{"formula": "Bi2U", "sg": "P4/nmm, #129", "xc": "HSE06 hybrid DFT", "calculated VBM–CBM gap [eV]": 0.00, "lab value": "band gap 0 eV (a metal, no gap)"}
{"formula": "TlCd3C4O12", "sg": "R32, #155", "xc": "HSE06 hybrid DFT", "calculated VBM–CBM gap [eV]": 1.12}
{"formula": "Sr3Ni4Ge4", "sg": "I-43m", "xc": "r2SCAN meta-GGA", "calculated VBM–CBM gap [eV]": 0.00}
{"formula": "Mg2AsPO7", "sg": "Cm, #8", "xc": "r2SCAN meta-GGA", "calculated VBM–CBM gap [eV]": 4.99}
{"formula": "Sr5P8", "sg": "C2/m, #12", "xc": "GW (G₀W₀@r2SCAN)", "calculated VBM–CBM gap [eV]": 2.11}
{"formula": "double perovskite UZnSr2O6", "xc": "HSE06 hybrid DFT", "calculated VBM–CBM gap [eV]": 3.66}
{"formula": "HAsTeO5", "sg": "P21/c", "xc": "HSE06 hybrid DFT", "calculated VBM–CBM gap [eV]": 4.93}
{"formula": "MnBiAgCl6", "sg": "P-31c, #163", "xc": "r2SCAN+U+rVV10", "calculated VBM–CBM gap [eV]": 3.19}
{"formula": "Sc3Li3GeS8", "sg": "R-3m, #166", "xc": "HSE06 hybrid DFT", "calculated VBM–CBM gap [eV]": 1.00}
{"formula": "Rb2MgSiS4", "sg": "Fddd", "xc": "HSE06 hybrid DFT", "calculated VBM–CBM gap [eV]": 4.07}
{"formula": "CdCaBaBr6", "sg": "P-31c, #163", "xc": "HSE06 hybrid DFT", "calculated VBM–CBM gap [eV]": 4.87}
{"formula": "Nb2YbBa3O9", "sg": "P-3m1, #164", "xc": "HSE06 hybrid DFT", "calculated VBM–CBM gap [eV]": 0.52}
{"formula": "InCuNb2", "sg": "P4/mmm, #123", "xc": "r2SCAN meta-GGA", "calculated VBM–CBM gap [eV]": 0.00}
{"formula": "Np3FeK2O12", "sg": "C2/m, #12", "xc": "HSE06 hybrid DFT", "calculated VBM–CBM gap [eV]": 2.73}
{"formula": "Na3Tl3HgBr8", "sg": "R-3m", "xc": "HSE06 hybrid DFT", "calculated VBM–CBM gap [eV]": 2.69}
{"formula": "AlAuMgCa", "sg": "Amm2, #38", "xc": "r2SCAN meta-GGA", "calculated VBM–CBM gap [eV]": 0.00}